Computed values

Q: What does HSE06 give for LaAgZn2 (space group Fm-3m)?
A: The average DOS within approximately ±0.2 eV of the Fermi level is 0.354 states/eV per atom and the ⟨v$_{F}$⟩ is 5.032 10⁵ m/s.

Q: What does WC give for Cs2PdH6 (space group Fm-3m)?
A: The atomic volume is 19 Å³/atom.

Task: estimate the WC result for Mn$_{2}$SeTe (space group P3m1) (remark: not the ground state).
Answer: average DOS within approximately ±0.2 eV of the Fermi level 0.463 states/eV per atom, ⟨v$_{F}$⟩ 1.044 10⁵ m/s, spin polarization P close to the Fermi level -80.68 % and largest single-site spin moment (m$_{max}$) 4.374 μ_B

Task: estimate the PBEsol+DMFT result for hexagonal SmCo3B2 (space group P6/mmm, no. 191) (under uniaxial strain of -3.6% in the [0001] direction).
Answer: largest long-lived d-shell local moment in the paramagnetic state 0.175 μ_B, instantaneous d-shell moment (maximum over sites) 1.411 μ_B and quasiparticle mass enhancement 1.328

Task: estimate the HSE06 result for Ba$_{2}$MgSb$_{2}$ (space group P$\bar{3}$m1).
Answer: atomic volume 39 Å³/atom

Task: estimate the Stillinger-Weber (force field) result for Hg$_{5}$S$_{2}$Te$_{3}$ (space group I$\bar{4}$m2).
Answer: lowest zone-centre optic mode frequency (negative when imaginary) 32.13 cm^-1

Task: estimate the r2SCAN result for TiMoTaO6 (space group P-31c).
Answer: largest single-site spin moment (m$_{max}$) 2.412 μ_B

Q: What does LDA give for P3-type NaVS$_{2}$ (-1% uniaxial deformation along [11$\bar{2}$0]) (remark: not the ground state)?
A: The average DOS within approximately ±0.2 eV of the Fermi level is 1.007 states/eV per atom, the ⟨v$_{F}$⟩ is 0.915 10⁵ m/s, the spin polarization P close to the Fermi level is 97.84 % and the largest single-site spin moment (m$_{max}$) is 2.137 μ_B.

Q: What does PBEsol give for In$_{3}$S$_{4}$ (space group Cmmm) (-3% axial strain along [010] at fixed cross-section)?
A: The average DOS within approximately ±0.2 eV of the Fermi level is 0.135 states/eV per atom and the σ$_{uniaxial}$ (tensile > 0) is -4.328 GPa.

Q: What does PBEsol+DMFT give for MoCo$_{3}$Si$_{5}$ (space group P3m1)?
A: The largest long-lived d-shell local moment in the paramagnetic state is 0.019 μ_B, the instantaneous d-shell moment (maximum over sites) is 1.746 μ_B and the quasiparticle mass enhancement is 1.122.

Q: What does MS-PBEl give for Au$_{6}$CdAs (space group Pmm2)?
A: The atomic volume is 18 Å³/atom.

Q: What does MACE-MPA-0+D3(BJ) (machine-learned potential) give for SnPtSSe$_{3}$ (space group Pm) (remark: without LO-TO splitting)?
A: The highest Γ-point phonon frequency is 284 cm^-1.

Q: What does r2SCAN give for Pb$_{2}$MgZnSe$_{4}$ (space group Pm) (keeping the Pb$_{2}$CdZnSe$_{4}$ lattice)?
A: The hole effective mass (harmonic mean over directions) is 0.697 m_0.

Q: What does AM05 give for WMnFeZn (space group F$\bar{4}$3m)?
A: The theoretical bandgap is 0.0 eV.

Task: estimate the HSE03 result for Ni$_{5}$GaP (space group P4/mmm) (-2% (100) biaxial strain).
Answer: average DOS within approximately ±0.2 eV of the Fermi level 0.107 states/eV per atom, energy difference ΔE with respect to the unstrained lattice 9.011 meV atom⁻¹ and mean biaxial stress (tension positive) -6.729 GPa

Task: estimate the HSE06 result for AlInCr2O8 (space group P-3m1).
Answer: theoretical E$_{g}$^dir 2.159 eV and hole effective mass (harmonic mean over directions) 1.552 m_0

Q: What does r2SCAN give for BaCuZn$_{2}$ (space group Cmcm) (+1.5% axial strain along [100] at fixed cross-section)?
A: The average DOS within approximately ±0.2 eV of the Fermi level is 0.480 states/eV per atom, the energy difference ΔE with respect to the unstrained lattice is 1.571 meV atom⁻¹ and the σ$_{uniaxial}$ (tensile > 0) is 1.288 GPa.

Q: What does MACE-MPA-0 (machine-learned potential) give for Zn$_{2}$La$_{3}$YO$_{8}$ (space group Amm2)?
A: The E$_{f}$ is -2.9 eV/atom.

Task: estimate the vdW-DF2 result for BaSbO$_{3}$ (space group Pm$\bar{3}$m) (pressurized to 2 GPa).
Answer: Poisson's ratio ν$_{H}$ in the Hill approximation 0.262, v$_{L}$ (polycrystal) 5.785 km/s, aggregate shear-wave velocity V$_{S}$ 3.285 km/s and θ$_{D}$ from the mean sound velocity 430.0 K

Q: What does r2SCAN give for CsLiAg4Bi2 (space group P3m1)?
A: The atomic volume is 29 Å³/atom.

Q: What does r2SCAN give for CoCu$_{7}$ (space group Fm$\bar{3}$m) (remark: not the ground state; doubtful)?
A: The E$_{f}$ is 0.1 eV/atom.

Q: What does rSCAN give for alpha-magnesium sesquicarbide (+1% (001) biaxial strain)?
A: The m$_{e}$* is 0.46 m_0.

Task: estimate the HSE06 result for Ti$_{2}$N$_{2}$S (space group Cmc2$_{1}$) (+2% axial strain along [001] at fixed cross-section).
Answer: theoretical bandgap 2.2 eV

Q: What does r2SCAN give for Au$_{3}$CuSn$_{3}$ (space group R$\bar{3}$)?
A: The atomic volume is 22 Å³/atom.

Q: What does OFR2 give for In$_{3}$AlN$_{2}$As$_{2}$ (space group Pmm2)?
A: The atomic volume is 20 Å³/atom.

Task: estimate the PET-OMat-S+D3(BJ) (machine-learned potential) result for C$_{4}$H$_{12}$Br$_{4}$FeAs (space group F$\bar{4}$3m) (pressurized to 3 GPa).
Answer: atomic volume 12 Å³/atom

Q: What does PBEsol give for Sr$_{2}$RuS$_{4}$ (space group I4/mmm)?
A: The E$_{f}$ is -1.2 eV/atom.

Task: estimate the SOGGA result for HfAlGe (space group Cmcm) (-1.5% biaxial strain in the (001) plane).
Answer: average DOS within approximately ±0.2 eV of the Fermi level 0.419 states/eV per atom, energy difference ΔE with respect to the unstrained lattice 3.822 meV atom⁻¹ and mean biaxial stress (tension positive) -2.394 GPa

Task: estimate the LDA result for Fe$_{3}$Rh$_{2}$ (space group P4/mmm).
Answer: average DOS within approximately ±0.2 eV of the Fermi level 0.964 states/eV per atom, spin polarization P close to the Fermi level -50.84 % and largest single-site spin moment (m$_{max}$) 3.111 μ_B

Q: What does PBEsol give for NiPtIn$_{3}$ (space group P2/m) (keeping the PtAuIn$_{3}$ lattice)?
A: The average DOS within approximately ±0.2 eV of the Fermi level is 0.358 states/eV per atom.

Task: estimate the PBEsol result for Fe3ZnGe2 (space group P6/mmm).
Answer: theoretical bandgap 0.0 eV

Q: What does PBEsol give for vanadium dioxide (VO$_{2}$) (space group Cmcm) (+1.5% (001) biaxial strain)?
A: The atomic volume is 12 Å³/atom.
As measured, unstrained VO2 (P21/c) has a volume of 9.79 Å³/atom (diffraction).